Computed values

compound	space group	system	experiment	theory	remark	result
rhombohedral InVTe3	R-3m	-	-	r2SCAN+rVV10	-	density ρ 5.76 g/cc; energy relative to the most stable decomposition products 44 meV atom⁻¹; cohesive energy of the solid 3.48 eV per atom
dolomite-type MgSn(BO3)2	-	-	-	DFT (r2SCAN)	-	K0 154 GPa
patronite VS4	C2/c	-	-	r2SCAN+rVV10	-	net magnetic moment μ 0.00 Bohr magnetons per atom
rhombohedral PdSnF6	R-3	-	-	DFT (r2SCAN)	-	formation energy from the elements -2.23 eV per atom
monoclinic SnTaO4	C2/c	compare: mixture	-	BEEF-vdW against the same mixture relaxed again	-	BEEF-vdW decomposition energy ΔEd (compound minus competing-phase mixture) 1 meV atom⁻¹
cubic Cu3SiTe	P2_13	-	-	r2SCAN+rVV10	-	formation energy from the elements 0.11 eV per atom
In2SiS5	C2/m	no spin	-	r2SCAN+rVV10	-	calculated smallest direct band-gap energy Eg,dir 1.26 eV
triclinic CaPd5C3	P-1	-	-	DFT (r2SCAN)	-	formation energy from the elements -0.19 eV per atom
orthorhombic Ti8OsCu2Te	Cmcm	-	-	HSE06+D3	-	density ρ 7.61 g/cc; energy relative to the most stable decomposition products 38 meV atom⁻¹
tetragonal LiGaSi2As4	I-4	-	-	DFT (r2SCAN)	-	average volume per atom 21.6 A^3/atom
hexagonal Cu5FeRh6O13	P-6m2	-	-	r2SCAN+U	-	formation energy from the elements -0.96 eV per atom
orthorhombic Nb3Ni2Si3 (001)	Cmcm	nonmagnetic calculation	-	DFT (r2SCAN)	-	γ_surf 2.46 J/m²
tetragonal RbF	I4_1/amd	-	RbF (NaCl structure, Fm-3m): band gap = 10.3 eV	hybrid DFT (HSE06)	-	calculated band gap 7.64 eV
Be2B2O5	C2	-	-	DFT (r2SCAN)	-	calculated band gap 6.88 eV
orthorhombic Sc3Ge	Pbcm	-	-	DFT (r2SCAN)	-	calculated band gap 0.00 eV
cubic MoMn (311)	Fd-3m	-	-	DFT (r2SCAN)	-	work function Φ 4.02 eV
tetragonal ordered Mg0.25Zn0.75Se	I-42m	-	-	hybrid DFT (HSE06)	-	net magnetic moment μ 0.00 Bohr magnetons per atom
orthorhombic HfTa2O7	Pnna	-	-	r2SCAN+rVV10	-	average volume per atom 12.1 A^3/atom
NaAlTe2	C2/m	-	-	hybrid DFT (HSE06)	-	calculated band gap 2.81 eV
rhombohedral ZnZrN2	R-3m	-	-	r2SCANh	-	calculated band gap 2.33 eV
tetragonal ordered Cd0.5Zn0.5Se	P-4m2	-	Cd0.5Zn0.5Se (alloy, F-43m): band gap = 2.1 eV (experimental value quoted from Adachi's 2009 compilation)	DFT (r2SCAN)	-	calculated band gap 1.30 eV
monoclinic MgSn5N4	P2/m	-	-	r2SCAN+rVV10	-	density ρ 6.98 g/cc; energy relative to the most stable decomposition products 291 meV atom⁻¹; cohesive energy of the solid 3.78 eV per atom; Fermi-level density of states 0.19 per eV per atom
monoclinic Cu2Mo2O5	P2_1/c	-	-	DFT (r2SCAN)	the magnetic order is undecided	net magnetic moment μ 0.04 Bohr magnetons per atom
cubic Ni2O	Pn-3m	double counting: following, bands: r2scan, kelvin: 600	-	r2SCAN+DMFT at 600 K	-	DMFT fractional weight of one magnetic ion species in the states at the poorer gap edge 0.00 %